Computed values

| Formula | Space group | Case | Theory | Remark | Result | observed |
|---|---|---|---|---|---|---|
| Na2W2O7 | Cmce | - | HSEsol | - | computed Eg (direct) 5.57 eV | - |
| GaTi2 | P63/mmc, no. 194 | - | PBEsol | - | lattice constant a 4.475 angstrom; lattice parameter c 5.387 angstrom | a = 4.514 Å (B8_2 (Ni2In type)) |
| Magnéli phase V5O9 | P-1, no. 2 | - | PBE0 | - | computed band gap 2.24 eV | band gap = 0.2 eV |
| beryl (Al2Be3Si6O18) | - | - | r2SCANh | - | computed band gap 7.06 eV | band gap = 8.9 eV (single crystal, 300 K, estimate from VUV reflection and luminescence excitation spectra) |
| α-ZnLiPO4 | - | - | PBE | - | computed band gap 4.22 eV | - |
| In2BP3O12 | P63/m, no. 176 | - | r2SCAN0 | - | computed band gap 7.45 eV | - |
| Au3Ba4Ge20 | Pm-3n, no. 223 | - | r2SCAN+D3 | - | lattice constant a 10.780 angstrom | a = 10.799 Å (diffraction) |
| chalcopyrite ZnGeP2 | I-42d, no. 122 | - | vdW-DF-cx, under hydrostatic pressure | - | bulk modulus B 82 GPa | bulk modulus = 79 GPa (energy-dispersive x-ray diffraction in a diamond anvil cell) |
| rock-salt SmTe | Fm-3m, no. 225 | 4f electrons in the valence | HSEsol | - | volume 35.1 Å³ per atom | - |
| t-Se | - | - | BLYP | it relaxed far from the starting structure | high-frequency dielectric constant ε∞ 2.16 | electronic permittivity = 6.6 (in the basal plane, crystalline, infrared) |
| Ti5Ge3 | P63/mcm, no. 193 | - | PET-OMat (a learned potential that was trained on PBE), at its own relaxed structure and not DFT's | - | volume 16.2 Å³ per atom | volume = 16.06 Å³/atom (diffraction) |
| SnAg2BaS4 | I222, no. 23 | - | revPBE+D3 | - | lattice constant a 6.858 angstrom; b 7.097 angstrom; lattice parameter c 7.919 angstrom | a = 6.885, b = 7.122, c = 8.136 Å (single crystal, single-crystal X-ray diffraction, on the paper's own axes) |
| CeNaP2Se6 | P21/c, no. 14 | - | PBE | - | volume 26.6 Å³ per atom | volume = 25.52 Å³/atom (293 K, diffraction) |
| rock-salt AgBr | - | - | r2SCAN | - | θD 144 K | Debye temperature = 150 K |
| Na2Zn3Se4O12 | C2/c, no. 15 | - | BEEF-vdW | - | formation enthalpy -1.20 eV/atom | - |
| ZnGd2BaO5 | Pnma, no. 62 | - | RPBE | - | formation enthalpy -2.63 eV/atom | - |
| Sn3Hf5 | P63/mcm, no. 193 | - | HSE06 | - | formation enthalpy -0.45 eV/atom | - |
| FeNdO3 perovskite | - | - | PBEsol | - | formation enthalpy -2.40 eV/atom | formation enthalpy = -1360 kJ/mol, or -2.819 eV/atom (compiled experimental thermochemistry) |
| C15 Pt2La | - | - | HSE06+D3 | - | volume 18.8 Å³ per atom | volume = 19.43 Å³/atom (diffraction) |
| BiPdGd | F-43m, no. 216 | - | rVV10 | - | formation enthalpy -0.89 eV/atom | - |
| scheelite YLiF4 | - | on the r2SCAN structure | B3LYP | - | computed Eg (direct) 10.60 eV | band gap = 10.5 eV |
| rock-salt NaBr | Fm-3m, no. 225 | - | HSE06+D3 | - | elastic stiffness coefficient c33 57.6 GPa; elastic stiffness coefficient c44 10.9 GPa; elastic stiffness coefficient c66 10.9 GPa | C44 = 9.9 GPa (295 K) |
| double perovskite WNiBa2O6 | - | - | B3LYP | - | formation enthalpy -2.62 eV/atom | - |
| antifluorite Mg2Ge | - | - | vdW-DF3-opt2 | - | volume 21.6 Å³ per atom | - |
| spinel Fe2ZnO4 | Fd-3m, no. 227 | - | r2SCAN+rVV10 | without LO-TO splitting | maximum zone-center phonon frequency (no LO-TO splitting) 658 cm^-1 | highest zone-centre phonon = 647 cm⁻¹ (spinel, 300 K, Raman spectroscopy) |
| beta-NaFeO2-type InLiS2 | - | - | r2SCAN | - | lattice constant a 6.937 angstrom; b 8.097 angstrom; lattice parameter c 6.531 angstrom | a = 6.887, b = 8.05, c = 6.474 Å (diffraction, on the paper's own axes) |
| CeS | Fm-3m | - | PBE | - | volume 23.1 Å³ per atom | volume = 24.11 Å³/atom (diffraction) |
| CoP3 skutterudite | - | - | LDA | - | formation enthalpy -0.67 eV/atom | formation enthalpy = -204.7 kJ/mol (298 K, relative to white phosphorus) |
| HfB2O5 | P21/c | - | r2SCAN+rVV10 | - | G_iso 150 GPa; polycrystalline Young's modulus E 374 GPa; aggregate Poisson's ratio 0.245; elastic stiffness coefficient c11 426 GPa; elastic stiffness coefficient c12 150 GPa; elastic stiffness coefficient c13 114 GPa | - |
| BaSm2CuO5 | Pnma | - | revPBE+D3 | - | lattice constant a 12.372 angstrom; b 5.763 angstrom; lattice parameter c 7.302 angstrom | a = 12.405, b = 5.744, c = 7.283 Å (diffraction, on the paper's own axes) |
| Tl2TeBr6 | P4/mnc, no. 128 | - | HSE06 | - | formation enthalpy -0.67 eV/atom | - |
| AgPd(IO3)3 | P-1 | - | r2SCANh | - | volume 15.7 Å³ per atom | volume = 15.61 Å³/atom (173 K, diffraction) |